Calculated properties

## K2InH5 in P4/mmm
RPA@r2SCAN results
remark: doubtful: it includes the strain energy of another functional's geometry
E_form: -0.07 eV per atom

## Au1 Hf1 Ni4 in F-43m
r²SCAN results
density of electronic states g(E) within roughly 0.2 eV on either side of the Fermi level: 0.588 states/eV per atom

## ordered Hf0.8Zr0.2S2 in C2/m, +1.5% [010]/[001] shear strain
r2SCAN+D3(BJ) results
mean NN distance: 2.531 angstrom
shortest Zr–neighbor distance in the first coordination shell: 2.550 angstrom
maximum distance from Zr to its first-shell neighbors: 2.565 angstrom

## In2 N2 O1 S1 Zn2 in Pm
r²SCAN results
theoretical smallest valence-to-conduction band gap at the same k-point: 0.314 eV

## Co4 Fe1 Zr1 in F-43m, biaxially strained by -3.6% in the (001) plane, cell otherwise fixed
HSE06 results
theoretical band gap E_g: 0.00 eV

## Cu2 Mg3 Pt1 Y3 in P-62m, under an applied pressure of 2 GPa
LDA results
volume per atom: 19.6 Å³ per atom

## Ge1 Li2 Lu2 Pd2 Si1 in R3m
SCAN0 results
theoretical band gap E_g: 1.41 eV

## Be2 Hg3 S5 in R3m, [0001] axis strained uniaxially by -1%
PBEsol results
volume per atom: 20.5 Å³ per atom

## S1 Se1 Sn1 in I212121
PBEsol results
volume per atom: 29.0 Å³ per atom

## Ba3 I2 Si1 in Immm
HSE06 results
remark: doubtful: it includes the strain energy of another functional's geometry
E_form: -1.29 eV per atom

## Ca1 Co2 Sn2 in I4/mmm
PBEsol results
elastic modulus C33: 140.1 GPa
elastic modulus C44: 33.96 GPa
Poisson's ratio ν_H in the Hill approximation: 0.322
aggregate compressional wave velocity V_P: 4.445 km s⁻¹
transverse acoustic velocity v_T in polycrystalline form: 2.276 km s⁻¹
Debye temperature from elastic wave velocities: 283.0 K

## Sc2Ni2Ge3 in Cmcm, -1% biaxial strain in the (001) plane
r²SCAN results
lattice parameter a: 3.895 angstrom
length of lattice vector b: 16.86 angstrom
unit cell dimension c: 6.608 angstrom
ρ_calc: 6.508 g/cm³
mean NN distance: 2.468 angstrom
shortest Ni–neighbor distance in the first coordination shell: 2.330 angstrom

## Al1 Ga2 Gd1 Ni4 in R-3m
HISS results
density of electronic states g(E) within roughly 0.2 eV on either side of the Fermi level: 0.304 states/eV per atom
spin polarisation in the vicinity of the Fermi level: -26.66 %
largest on-site spin moment: 7.262 μB

## Bi1 Ca1 Sb1 Zn1 in I4/mmm, (100) in-plane biaxial strain of -0.5%
PBEsol results
theoretical band gap E_g: 0.00 eV

## Nb10Mo in C2/m
HSEsol results
volume per atom: 17.2 Å³ per atom

## rhodochrosite (manganous carbonate) in R-3c, uniaxial ε_[0001] = +2%, ε_⊥ = 0
mBJ results
total magnetic moment per atom: 0.00 Bohr magnetons per atom

## Hf1 Mo2 N2 in Immm
HSE06 results
volume per atom: 11.8 Å³ per atom

## Ge1 In1 Mg2 Sr1 in I4mm, under an applied pressure of 3 GPa
PET-OMat-S (machine-learned potential) results
volume per atom: 24.4 Å³ per atom

## Mg2 N4 Sb1 Tl1 in Pmn21
HSE06 results
theoretical smallest valence-to-conduction band gap at the same k-point: 1.763 eV

## C2 Hf1 V2 in C2/m, C2/m ordered phase
PBEsol results
E_form: -0.54 eV per atom

## Ni4Co2AuIn3 in Pm
PBEsol+DMFT results
largest screened d-shell local moment in the paramagnetic phase: 1.715 μB
maximum equal-time d-shell moment: 1.907 μB

## Cl6 Cs2 Rh1 Tl1 in Fm-3m
r²SCAN results
theoretical band gap E_g: 1.86 eV

## Ag1 Cu3 Mo2 Nb2 in P4mm
PBEsol results
density of electronic states g(E) within roughly 0.2 eV on either side of the Fermi level: 0.782 states/eV per atom

## Ba3 Co1 Fe2 La6 in P-31m
PBEsol results
lowest optical-branch frequency at the BZ center (negative for an imaginary mode): -62.43 cm⁻¹

## I4 O1 Rb1 V1 in C2/m
TASK results
density of electronic states g(E) within roughly 0.2 eV on either side of the Fermi level: 0.306 states/eV per atom
spin polarisation in the vicinity of the Fermi level: -28.27 %
largest on-site spin moment: 1.595 μB

## Al1 Fe6 Ge1 in P4/mmm
HSE06 results
E_form: -0.14 eV per atom

## Al3 Ni1 Pt1 Rh1 in P4mm, [110] axis strained uniaxially by +1.2%
HSE06 results
volume per atom: 13.2 Å³ per atom

## Cs4 O4 Rh1 in C2/m
r²SCAN results
volume per atom: 24.7 Å³ per atom

## Au1 Cd1 Sb1 in P63mc, same cell size and shape as MgAuSb
OFR2 results
theoretical band gap E_g: 0.00 eV

## KLiMoO4 in I-4
r²SCAN results
volume per atom: 18.8 Å³ per atom

## Cu1 Si1 Y1 in P4/nmm, under an applied pressure of 1.5 GPa
PET-OMat-S (machine-learned potential) results
volume per atom: 18.1 Å³ per atom
observed: Cu1 Si1 Y1 (P63/mmc) at ambient pressure: volume = 18.49 Å³/atom (diffraction)

## Zr4Ni in I4/mmm
SevenNet-0 (machine-learned potential) results
bulk modulus K: 103 GPa